Benchmark for Ba2TiOF6 (Cc)

Volume: calculated: PBE 16 Å³/atom; PBEsol 15.07 Å³/atom; r2SCAN 15.37 Å³/atom; HSE06 15.61 Å³/atom; r2SCAN+U+rVV10 15.09 Å³/atom; PET-OMat-S (machine-learned potential) 16.16 Å³/atom | expt.: 15.49 Å³/atom (diffraction)